K5AuO2I2 [Pbam] by r²SCAN+rVV10 => cell volume per atom 27.1 Å³/atom; vs measured: volume = 27.84 Å³/atom (diffraction)
Nb2V3Ge [P6_3/mmc] by r2SCAN meta-GGA => cell volume per atom 15.0 Å³/atom
Rb2PmBiS4 [P2/m] by r²SCAN+rVV10 => cell volume per atom 28.5 Å³/atom
K2ZnSn2Se6 [P4/ncc] by r²SCAN+rVV10 => cell volume per atom 29.5 Å³/atom; vs measured: volume = 29.55 Å³/atom (293 K, diffraction)